Computed values

* D022 VAl3 (I4/mmm), +1% biaxial strain in the (110) plane, other dimensions held: LDA calculated energy band gap 0.00 eV
* tetragonal HfFePt2 (P4/mmm, no. 123): GGA-PBEsol (remark: doubtful: it relaxed to a cell whose proportions differ from the given one's by over 8%) calculated energy band gap 0.00 eV
* rhombohedral S (R-3, no. 148), at 2 GPa: HSE06+D3 calculated energy band gap 3.10 eV; vs experimental value: S (Fddd) at ambient pressure: band gap = 2.65 eV (298 K)
* orthorhombic Ta2NbWCu2 (Cmmm, no. 65): GGA-PBEsol calculated energy band gap 0.00 eV
* Nb3Au (Pm-3n), -1.5% biaxial strain in the (111) plane: HSE06 calculated energy band gap 0.00 eV; vs experimental value: unstrained Nb3Au (A15, Pm-3n): band gap = 0 eV (a metal, no gap)
* orthorhombic Cs2Ni2CoS4 (Fmmm, no. 69): N12 (remark: doubtful: the gap is so narrow that the bands may be crossed or inverted) calculated energy band gap 0.07 eV
* trigonal Sc3N2 (P-3m1, no. 164), (0001) biaxial strain, ε = +1.5%: HSE06 calculated energy band gap 0.00 eV
* rhombohedral AlBP2 (R3m, no. 160), +1.2% shear, axes [1-100] and [0001]: LDA calculated energy band gap 0.25 eV
* GeC (R-3m), -0.5% biaxial strain in the (0001) plane: HSE12s calculated energy band gap 1.05 eV
* monoclinic Al8P5Sb3 (Pm, no. 6), lattice parameters set to Ga8P5Sb3 values: ωB97X calculated energy band gap 5.28 eV
* FeSi-type RuSi, (001) biaxial strain, ε = +2.25%: HSE06 calculated energy band gap 0.57 eV; vs experimental value: unstrained RuSi (P213): band gap = 0.31 eV (activated resistivity)
* tetragonal MgLa3Y2 (P4/mmm, no. 123), +0.75% [110] uniaxial strain: GGA-PBEsol calculated energy band gap 0.00 eV
* trigonal Hf2ZrSeTe5 (P3m1, no. 156), at 6 GPa: SCAN+rVV10 calculated energy band gap 0.00 eV
* hexagonal RuRh3 (P63/mmc, no. 194): PBEsol+DMFT calculated energy band gap 0.00 eV
* tetragonal TiRh2Al3 (P4/mmm, no. 123), (001) biaxial strain, ε∥ = +1.5%, ε⊥ = 0: MS-PBEl calculated energy band gap 0.00 eV
* trigonal NbMoN (P31m, no. 157): r2SCAN+rVV10 calculated energy band gap 0.00 eV
* trigonal Gd2O2S (P-3m1, no. 164), lattice parameters set to Er2O2S values: r2SCAN+SOC calculated energy band gap 2.95 eV; vs experimental value: unstrained Gd2O2S (P-3m1): optical gap = 4.6 eV (roughly, at an unstated temperature)
* NiAs-type ScTe, +2% [1-100] uniaxial strain, lateral dimensions fixed: LDA calculated energy band gap 0.00 eV
* rhombohedral MoPd4 (R-3m, no. 166), (0001) biaxial strain, ε = -0.75%: LDA calculated energy band gap 0.00 eV
* Ag2TlBSe4 (I-4): r2SCAN-L calculated energy band gap 0.17 eV
* orthorhombic Ca4AgAu3P4 (Imm2, no. 44): HSE06 calculated energy band gap 0.00 eV
* trigonal CdBeSeTe (P3m1, no. 156): GGA-PBEsol calculated energy band gap 0.40 eV
* tetragonal TaP (I41md, no. 109), (001) biaxial strain, ε∥ = +1.6%, ε⊥ = 0: r2SCAN+SOC calculated energy band gap 0.00 eV; vs experimental value: unstrained TaP (I41md): band gap = 0 eV (metallic, no gap)
* tetragonal Ta3Ru (P4/mmm, no. 123): rev-vdW-DF2 calculated energy band gap 0.00 eV
* Ba2AsPS6 (R3): rev-vdW-DF2 calculated energy band gap 1.25 eV
* MgAgInTe3 (Cm): HSE03 calculated energy band gap 1.03 eV
* tetragonal Mg3Zn2O5 (I4/mmm, no. 139), +3.6% shear, axes [001] and [100]: LDA calculated energy band gap 2.51 eV
* trigonal NaCu3Se2 (P-3m1, no. 164): evGW@r2SCAN calculated energy band gap 1.33 eV
* GeO2 (Pna21), +1% uniaxial strain along [100]: ωB97X calculated energy band gap 10.65 eV; vs experimental value: unstrained GeO2 (rutile, P42/mnm): band gap = 4.68 eV
* tetragonal Mg2YZn3 (P4/mmm, no. 123): HSE12s calculated energy band gap 0.00 eV
* Na3TaSe4 (I-42m), at 3 GPa: sX-LDA calculated energy band gap 2.60 eV
* tetragonal Ga5As2Sb3 (I-4m2, no. 119): HSE06 calculated energy band gap 0.80 eV